Calculations on monoclinic Mg4SSe2Te (Cm) with DFT (PBEsol) yield an electron effective mass of 0.19 mₑ.
With AM05, we obtain for tetragonal BST50 (BaSrTi2O6) (P4mm) (+3% (001) biaxial strain, out-of-plane dimension fixed) an electron effective mass of 0.62 mₑ.
Calculations on trigonal MgCd3S2Se2 (P3m1) with revPBE yield an electron effective mass of 0.13 mₑ.
As measured, Bi2O2Se (I4/mmm) has an electron mass of 0.37 m_e (along c). With PBE+D3(BJ), we obtain for Bi2O2Se (R-3m) (remark: doubtful) an electron effective mass of 0.38 mₑ.
Calculations on rhombohedral Sn3PtS7Se (R3m) (ε_[0001] = +1%, uniaxial) with DFT (PBEsol) (remark: doubtful) yield an electron effective mass of 0.50 mₑ.
Calculations on tetragonal Ba3Zr2S7 (I4/mmm) with DFT (PBE) yield an electron effective mass of 0.24 mₑ.
With DFT (r2SCAN), we obtain for monoclinic Bi5Sb3Te12 (Pm) an electron effective mass of 0.28 mₑ.
Calculations on KAg2NbS4 (I-42m) with DFT (LDA) yield an electron effective mass of 0.45 mₑ.
Calculations on GeSiC2 (P3m1) with revPBE (remark: doubtful) yield an electron effective mass of 0.33 mₑ.
Calculations on tetragonal Na2HgI4 (I-4) (+2% equibiaxial strain in (001)) with DFT (PBE) yield an electron effective mass of 0.61 mₑ.
With DFT (LDA), we obtain for Mg2Sc2AlGaO8 (Pm) (+0.8% uniaxial strain along [100]) (remark: doubtful: the differences between the cells may be largely numerical noise or rounding) an electron effective mass of 0.46 mₑ.
With DFT (LDA), we obtain for orthorhombic ordered MoSe0.5Te1.5 (Imm2) (remark: doubtful) an electron effective mass of 0.51 mₑ.